Calculated properties

PET-OMat-S (machine-learned potential) run on Hf3ZrNb2N6 (P3m1) finished: isotropic shear modulus μ (Hill approximation) = 124.8 GPa, VRH Young's modulus = 321.5 GPa, C11 = 411.5 GPa, C12 = 159.2 GPa, C13 = 194.3 GPa, C33 = 359.6 GPa
r2SCAN+D3(BJ)-ATM run on zinc-blende boron phosphide (F-43m), ε_biax = +0.75% in the (001) plane finished: εs = 8.8; vs experiment: unstrained BP (F-43m): static permittivity = 11
PET-MAD-S 1.6 (machine-learned potential) run on SnSi3C2Ge2 (Pmm2), ε_biax = +1.2% in the (100) plane (remark: doubtful: it relaxed to a cell whose proportions differ from the given one's by over 8%) finished: total energy per atom referenced to zero strain = 2.610 meV per atom, mean biaxial stress (tension positive) = 2.258 GPa
GGA-PBE run on Sr2TiSnO6 (P4/mmm) (remark: doubtful) finished: hole effective mass (harmonic mean over directions) = 1.105 m_0
r²SCAN run on TaNb5Mo6Al4 (C2), -2.4% biaxial strain in the (001) plane finished: distance from tantalum to the furthest atom in its first coordination sphere = 3.072 Å, strain perpendicular to the (001) plane = 1.596 %
GGA-PBE run on CaRuO2Se (P4/mmm), at 15 GPa finished: average DOS within approximately ±0.2 eV of the Fermi level = 0.511 states/eV per atom
rSCAN run on WS2, sheet, +6% uniaxial strain along a shortest lattice vector, other dimensions held finished: computed bandgap energy = 0.00 eV
GGA-PBE run on GaInAsSb (R3m) finished: C44 = 23.33 GPa, VRH Poisson's ratio = 0.262, HV (empirical estimate) = 3.988 GPa, polycrystalline longitudinal sound velocity = 3.926 km/s, transverse elastic wave velocity in the polycrystal = 2.231 km/s, θD from the mean sound velocity = 238.1 K
GGA-PBEsol run on magnesium silicon nitride (P3m1) finished: V/N = 10.9 Å³/atom
GGA-PBE run on ZrWO4 (Pc) finished: V/N = 11.3 Å³/atom
PBE+D3(BJ) run on ZrPtS4 (P2/m), uniaxially strained by +1% along [010] (remark: doubtful: the result may have an error that comes from the set-up or the analysis) finished: me* = 0.42 m_0
GGA-PBE run on LiSr3IrO6 (R-3c), -0.5% biaxial strain in the (0001) plane finished: net magnetization = 0.18 μ_B/atom
GGA-PBEsol run on Ga4As3 (R-3m) finished: V/N = 18.9 Å³/atom
PBE+U run on Tl2NiAsO4 (P21) finished: a-axis length = 6.317 Å, cell length b = 5.330 Å, unit-cell edge length c = 9.098 Å, conventional unit cell angle β = 101.6 deg
GGA-PBEsol run on YScTe2 (R-3m) finished: average DOS within approximately ±0.2 eV of the Fermi level = 0.663 states/eV per atom, mean magnitude of the group velocity on the Fermi surface = 5.502 10⁵ m/s
GGA-PBE run on CsLiCoF4 (P4/mmm) finished: net magnetization = 0.00 μ_B/atom